| compound | symmetry | case | experiment | method | remark | result |
|---|---|---|---|---|---|---|
| Sn3S2Se4 | P3m1, trigonal | uniaxially strained by -1% along [0001] | - | rVV10 | - | calculated bandgap 0.34 eV |
| CuBTeSe | Cc, monoclinic | - | - | PBE0 | - | calculated bandgap 2.60 eV |
| Li2SiF6 | P-31m, trigonal | - | - | SevenNet-0 (machine-learned potential) | - | C44 37.37 GPa; ν (Hill average) 0.210; longitudinal acoustic velocity (polycrystalline average) 5.991 km/s; speed of sound (shear waves, polycrystal) 3.628 km/s; Debye temperature derived from elastic moduli 565.2 K |
| Ga2SeTe2 | Imm2 | - | - | MACE-MPA-0 (machine-learned potential) | without LO-TO splitting | highest Γ-point phonon frequency 236 cm⁻¹ |
| ordered BaZn0.5Cd0.5 | P4/mmm, tetragonal | - | - | HSE06 hybrid DFT | - | volume 37.2 Å^3/atom |
| TaNi6Tl | P4/mmm, tetragonal | - | - | DFT-LDA | - | formation enthalpy -0.18 eV per atom |
| Rb2TeBrCl5 | Cm, monoclinic | - | - | r2SCAN meta-GGA | - | formation enthalpy -1.46 eV per atom |
| PbCdS2 | Pmn21 | at 1 GPa | - | r2SCAN meta-GGA | without LO-TO splitting | highest Γ-point phonon frequency 271 cm⁻¹ |
| Mg2CdZnTe4 | Pmm2 | +1.12% shear strain between [010] and [100] | - | r2SCAN meta-GGA | - | total (electronic + ionic) dielectric constant 8.9 |
| BeZn3Se4 | P-4m2, tetragonal | - | - | r2SCAN+D3(BJ) | - | lowest optical phonon frequency at Γ (imaginary shown as negative) 63.18 cm⁻¹; average ε_∞ 6.173; orientationally averaged refractive index in the long-wavelength limit 2.485; optical anisotropy Δn (n_e − n_o) 0.012 |
| L21 MnFe2Ga | Fm-3m | - | - | HSE06 hybrid DFT | not the ground state; doubtful | lowest optical phonon frequency at Γ (imaginary shown as negative) -127.3 cm⁻¹ |
| PdAg2 | P-3m1, trigonal | - | - | RPA@r2SCAN | - | formation enthalpy -0.04 eV per atom |
| Ta2TiWC3 | R3m, rhombohedral | - | - | optB88-vdW | - | near-Fermi-level density of states (DOS, window half-width ≈ 0.2 eV) 0.501 states/eV per atom |
| BaLa2O4 | Fd-3m | - | - | r2SCAN50 | - | calculated bandgap 7.76 eV |
| TaZrWMo | P4mm, tetragonal | - | - | HSE06 hybrid DFT | without LO-TO splitting | highest Γ-point phonon frequency 224 cm⁻¹ |
| CdSnZn2Te4 | I-4, tetragonal | uniaxially strained by +1.5% along [001] | - | PET-OMat-S (machine-learned potential) | without LO-TO splitting | highest Γ-point phonon frequency 159 cm⁻¹ |
| LuAuO2 | R-3m, rhombohedral | - | - | r2SCAN meta-GGA | - | average electron effective mass 0.61 mₑ |
| rutile-type ZrO2 | P42/mnm | - | ZrO2 (monoclinic, P21/c): smallest direct gap 5.3 eV (electron energy loss spectroscopy) | WC | - | calculated minimum direct band gap 3.557 eV |
| RbRhF6 | R-3m, rhombohedral | - | - | r2SCAN meta-GGA | - | lowest optical phonon frequency at Γ (imaginary shown as negative) -231.0 cm⁻¹ |
| LaEr2In | P4/mmm | - | - | LDA (VWN) | - | near-E_F spin polarization -85.75 %; largest atomic spin magnetic moment 2.402 μ_B |
| La2NiPtZn | Cm, monoclinic | - | - | HSE06 hybrid DFT | - | near-Fermi-level density of states (DOS, window half-width ≈ 0.4 eV) 0.525 states/eV per atom; highest zone-center phonon frequency of the computed cell 162.8 cm⁻¹ |
| NaCaLaBr6 | P3, trigonal | -0.75% biaxial strain parallel to (11-20) | - | HSE06 hybrid DFT | - | calculated minimum direct band gap 4.992 eV |
| ordered HgS0.75Se0.25 | I4/mmm, tetragonal | in the unit cell of Cd4S3Se | - | PET-MAD-S 1.6 (machine-learned potential) | - | lowest optical phonon frequency at Γ (imaginary shown as negative) 43.13 cm⁻¹ |
| YAuO2 | R-3m, rhombohedral | - | - | DFT-LDA | - | average electron effective mass 0.37 mₑ |
| LiCuAl2Se4 | I-42m, tetragonal | - | - | HSE06 hybrid DFT | - | volume 22.3 Å^3/atom |
| InSiS3 | P-31m, trigonal | -0.5% biaxial strain parallel to (0001) | - | HSE06+D3 | - | volume 22.0 Å^3/atom |
| Hf2MoPd | P4/mmm, tetragonal | - | - | rev-vdW-DF2 | - | near-Fermi-level density of states (DOS, window half-width ≈ 0.2 eV) 0.667 states/eV per atom; average v_F 4.092 10⁵ m/s |
| Sc2RuIn | P4/mmm, tetragonal | - | - | DFT (PBEsol) | - | near-Fermi-level density of states (DOS, window half-width ≈ 0.2 eV) 0.359 states/eV per atom; average v_F 5.739 10⁵ m/s; direction-averaged ω_p 4.308 eV; free-carrier plasma energy in the ab plane 3.791 eV; intraband plasma frequency ω_p (E ∥ c) 5.189 eV; bulk resistivity × MFP, directional mean 16.68 10⁻¹⁶ Ω m² |
| TiAgZn2 | Fm-3m, cubic | in the unit cell of ZrAgZn2 | - | DFT-LDA | - | near-Fermi-level density of states (DOS, window half-width ≈ 0.2 eV) 0.640 states/eV per atom; average v_F 3.276 10⁵ m/s |
| AgZnAsS4 | I-4, tetragonal | - | - | HSE06 hybrid DFT | - | calculated minimum direct band gap 2.810 eV |
| Mg6SnPbNF | F-43m | - | - | r2SCAN meta-GGA | - | lowest optical phonon frequency at Γ (imaginary shown as negative) -29.19 cm⁻¹ |
| Ga2Al2NP3 | C2, monoclinic | - | - | PET-OMAD-S (machine-learned potential) | - | arithmetic mean of the Voigt and Reuss shear moduli 55.46 GPa; VRH Young's modulus 140.2 GPa; ν (Hill average) 0.264; Vickers hardness (empirical model) 8.375 GPa; longitudinal acoustic velocity (polycrystalline average) 6.952 km/s; speed of sound (shear waves, polycrystal) 3.936 km/s |